Computed values

* wurtzite ZnSe (P63mc), (10-10) surface, 3.4 Å film: SevenNet-0 (machine-learned potential) surface formation energy 0.23 J/m2; vs measured: ZnSe (F-43m): surface energy = 0.6 J/m² ((110) face, fracture energy, fracture experiments)
* rhombohedral ordered Hf₀.₅Ti₀.₅C (R-3m, no. 166), B incorporated on the C sublattice, 1 in 14: DFT-r2SCAN substitutional energy 1.38 eV
* monoclinic ScAlO₃ (scandium aluminum oxide) (C2/m, no. 12), (001)-oriented surface, 12.8 Å film: DFT-PBEsol (remark: doubtful: it includes the strain energy of another functional's geometry) surface formation energy 1.03 J/m2
* tetragonal Li2 O1 Se1 Zn1 (P4/mmm, no. 123), neutral vacancy on the O sublattice, 40-atom cell: DFT-r2SCAN theoretical energy gap between occupied and unoccupied states 0.000 eV
* Sr2PbO4-type Cd₂SnO₄, neutral Cd-on-Sn antisite, 28-atom cell: DFT (LDA) (remark: doubtful: a missing or small moment may come from starting with too little spin, or none) net magnetic moment of the simulation cell (spin only) 0.000 Bohr magnetons, largest single-site spin moment (m_max) 0.000 Bohr magnetons
* LaOI (P4/nmm): PBE+D3(BJ) mean atomic volume 25.6 Å^3/atom; vs measured: volume = 26.12 Å³/atom (diffraction)
* Ge2SiC3 (Cm), neutral H interstitial, 36-atom cell, from the pure elements: DFT-r2SCAN formation energy 2.07 eV
* orthorhombic SiS₂, As incorporated on the S sublattice, 1 in 24: PBE+D3(BJ) substitutional energy 2.28 eV
* monoclinic ordered W₀.₇₅Mo₀.₂₅S₁.₂₅Se₀.₇₅ (Cm, no. 8), As incorporated on the Se sublattice (site 1 of 3), 1 in 6: PBE+D3(BJ) unit-cell edge length a 24.99 Å, b-axis length 3.209 Å, unit-cell parameter c 5.554 Å, mean distance between the dopant and its 3 nearest neighbours 2.542 Å, change in cell volume per atom -0.933 %
* monoclinic C1 Ge4 Si3 (Pm, no. 6), Sb incorporated on the Ge sublattice (site 2 of 4), 25% Sb: DFT-PBEsol near-Fermi-level density of states (DOS, window half-width ≈ 0.4 eV) 0.246 states/eV per atom
* CdHg₂Te₃ (cadmium mercury telluride), (010) surface slab, about 14 Å thick ({110} on the underlying cubic axes): RPBE EA 4.26 eV
* hexagonal ordered W₀.₅Mo₀.₅Se₂ (P-6m2, no. 187), under -1.2% of biaxial strain in the (0001) plane: DFT (LDA) theoretical largest energy gap near the Fermi level 0.761 eV, theoretical energy gap between occupied and unoccupied states 0.761 eV; vs measured: W0.5Mo0.5Se2 (monolayer, P63/mmc): optical gap = 1.57 eV (monolayer, 300 K, photoluminescence)